Task: estimate the DFT-PBE result for CuSiSb2 [P4/mmm] (pressure: 4 GPa).
Answer: V/N 19.8 Å³/atom

Q: What does DFT-PBEsol give for LiRuSc2 [Fm-3m]?
A: The calculated band gap is 0.00 eV.

Task: estimate the DFT-r2SCAN result for Cd2HgSeTe2 [I-4m2].
Answer: K_0 44 GPa

Task: estimate the r²SCAN+rVV10 result for BP [Fmm2].
Answer: V/N 16.7 Å³/atom
Experimentally, BP (F-43m) has a volume of 11.68 Å³/atom (diffraction).

Task: estimate the AM05 result for PbGe2SiO8 [P3m1].
Answer: hole effective mass m_h* harmonically averaged over directions 2.752 m_e

Q: What does vdW-DF-cx give for WSnSe4 [P-6m2]?
A: The V/N is 22.7 Å³/atom.

Q: What does PET-OMat-S (machine-learned potential) give for TaW [Cmmm]?
A: The Hill-averaged shear modulus G_H is 71.03 GPa, the E_Hill is 193.7 GPa, the ν (Hill average) is 0.363, the polycrystalline P-wave velocity is 4.320 km/s, the transverse acoustic velocity v_T in polycrystalline form is 2.001 km/s and the Debye temperature from elastic wave velocities is 260.6 K.

Task: estimate the DFT-PBE result for Mo3W5N8 [C2/m] (uniaxially strained by -1.2% along [001]).
Answer: D(E) averaged from about 0.4 eV below to about 0.4 eV above E_F 0.418 states/eV per atom, E_strained − E_unstrained 3.210 meV/atom and tension-positive uniaxial stress -7.911 GPa